Simulation summary

crystal, symmetry, case, expt., functional, remark, result
Ba3Mg4Au4, Immm, -, "a = 4.479, b = 8.431, c = 15.642 Å (single crystal, single-crystal X-ray diffraction, on the paper's own axes)", r2SCAN, -, lattice constant a 4.449 Å; cell length b 8.512 Å; c 15.79 Å
CuCrGeS4, C2/m, "neutral S-on-Ge antisite, 28-atom cell", -, r2SCAN+rVV10, -, cell spin magnetic moment 0.000 μ_B; maximum local spin moment 2.715 μ_B
intermetallic Mg3La3Ir2Au, "P31m, no. 157", "neutral interstitial magnesium (Mg_i), pure-element reservoirs, 27-atom supercell", -, PET-MAD-S 1.6 (machine-learned potential), -, energy of formation 2.3 eV
hafnium platinum sulfide (Hf3PtS8), "P2/m, no. 10", "isolated sheet, 2-layer", -, rVV10, -, ionization energy 6.4 eV
intermetallic Ti2Rh, "I4/mmm, no. 139", "silicon atom occupying a titanium lattice site (Si_Ti), 1 of 18 replaced", -, SOGGA, -, DOS near EF (about ±0.4 eV) 0.643 states/eV per atom
intermetallic Ru4Rh(0001) slab, "P-3m1, no. 164", slab thickness = 21.3 Å, -, PBEsol, -, WF 5.2 eV
SnSi3C2Ge2, C2, "Sb substituting for Si (site 1 of 2), 1 in 18", -, HSE06, -, computed largest gap near EF 0.842 eV; computed occupied-unoccupied gap 0.000 eV
intermetallic CoIn5, "I4/mcm, no. 140", -, -, r2SCAN, -, DOS near EF (about ±0.4 eV) 0.476 states/eV per atom
GaTeSiAs, P3m1, "sheet, 3 layers", -, HSE06+D3, doubtful, CBM depth below vacuum 4.6 eV
intermetallic Ta3W3Mo2, "P-1, no. 2", "neutral molybdenum antisite on the tantalum site (Mo_Ta) (next to 2 Mo and 6 W), pure-element reservoirs, 32-atom supercell", -, HSE06, doubtful: it includes the strain energy of another functional's geometry, energy of formation 0.2 eV
lithium lanthanum iron oxide (LiLa2FeO6), "R-3, no. 148", "potassium atom occupying a lanthanum lattice site (K_La), 1 of 8 replaced", -, HSE06, not the ground state, computed largest gap near EF 1.925 eV; computed occupied-unoccupied gap 0.000 eV; cell spin magnetic moment 14 μ_B; maximum local spin moment 2.700 μ_B
Pd3Sn, I4/mmm, "(100) surface, 4.1 Å film", -, SOGGA, -, WF 4.7 eV
Cd5ZnSe5Te, "Pmm2, no. 25", "indium atom occupying a cadmium lattice site (In_Cd) (site 5 of 5), 1 of 10 replaced", -, r2SCAN, -, lattice constant a 4.339 Å; cell length b 4.359 Å; c 18.52 Å; relative change in volume per atom 1.462 %
lanthanum cobalt carbide (LaCoC2), "Cc, no. 9", "manganese atom occupying a cobalt lattice site (Mn_Co), 1 of 8 replaced", -, PBEsol, "doubtful: the moment doesn't fit the electron count, so bands are partly filled on this k-mesh", computed occupied-unoccupied gap 0.000 eV
intermetallic Au2Ag7Ga2(010) slab, "C2/m, no. 12", slab thickness = 12.0 Å, -, HSEsol, -, DOS near EF (about ±0.2 eV) 0.292 states/eV per atom
Ga4N2AsSb, "P-4m2, no. 115", "neutral gallium antisite on the arsenic site (Ga_As), pure-element reservoirs, 32-atom supercell", -, rMS-RPBEl, doubtful: it includes the strain energy of another functional's geometry, energy of formation 1.3 eV
intermetallic Au4Al(001) slab, "P2_13, no. 198", slab thickness = 3.5 Å, -, PBEsol, -, surface energy per unit area 1.1 J/m^2
LiSrAs, Pnma, -, "volume = 23.13 Å³/atom (295 K, diffraction)", WC, -, volume per atom 23 A^3/atom
Mn5B2Ge, Fmmm, "S substituting for B, 1 in 8", -, r2SCAN, -, DOS near EF (about ±0.4 eV) 0.542 states/eV per atom; maximum local spin moment 2.972 μ_B
InAsS2Se2, "C2, no. 5", -, -, PBEsol, -, direction-averaged hole mass mh (harmonic mean) 0.750 m_0
Sr2LuWO6, C2/m, -, -, HSE06, -, DOS near EF (about ±0.4 eV) 0.321 states/eV per atom
copper hafnium sulfide (Cu2HfS3), "P2_1/m, no. 11", "(010)-oriented surface, slab thickness = 5.5 Å", -, PBEsol, -, ionization energy 5.0 eV
Mn2GeI6, -, "neutral Mn-on-Ge antisite in a sheet, 36-atom cell, from the pure elements", -, MACE-MPA-0 (machine-learned potential), not the ground state, energy of formation -0.4 eV
YScIrZn, -, "(110) film, about 10 Å thick, with Zr for the outermost Sc", -, r2SCAN, -, WF 3.4 eV